- Hf2Li (space group P-3m1, #164): r²SCAN+rVV10 formation enthalpy 0.04 eV per atom
- Sr2Ni3 (space group P-3m1): PBE formation enthalpy -0.10 eV per atom
- L12-ordered Au3Cu: PBE formation enthalpy -0.02 eV per atom [experiment: Au3Cu (phase not stated): formation enthalpy = -16.1 kJ/mol (298 K)]
- Ruddlesden-Popper CoO4Sr2: r²SCAN+U formation enthalpy -2.27 eV per atom
- AsBa2 (space group P-3m1, #164): PBE formation enthalpy -0.90 eV per atom
- Pd3S4U (space group Pm-3n, #223): r²SCAN+rVV10 formation enthalpy -0.98 eV per atom
- ZrS2Br2 (space group P-1): HSE06+D3 formation enthalpy -1.34 eV per atom
- KNiSn3 (space group I4mm, #107): r²SCAN+rVV10 formation enthalpy -0.20 eV per atom
- GeNa2Pd3 (space group R-3m, #166): r²SCAN+rVV10 formation enthalpy -0.39 eV per atom
- BCl3IK (space group P2_1, #4): r2SCAN formation enthalpy -1.30 eV per atom
- ScPd2Si2 (space group I4/mmm): r2SCAN formation enthalpy -0.84 eV per atom
- Al2Ba2Be4O9 (space group P3, #143): r2SCAN formation enthalpy -3.03 eV per atom
- B31 rhodium monogermanide: r2SCAN formation enthalpy -0.56 eV per atom [experiment: formation enthalpy = -110 kJ/mol, or -0.59 eV per atom (by direct synthesis calorimetry)]
- WC-type zirconium monosulfide: r2SCAN formation enthalpy -1.86 eV per atom
- ThNCl (thorium nitride chloride) (space group R-3m, #166): r²SCAN+rVV10 formation enthalpy -2.44 eV per atom
- 2H-TaS2 (space group P63/mmc): r²SCAN+rVV10 formation enthalpy -1.21 eV per atom [experiment: formation enthalpy = -354 kJ/mol, or -1.223 eV/atom (powder, Kubaschewski's thermochemical tables)]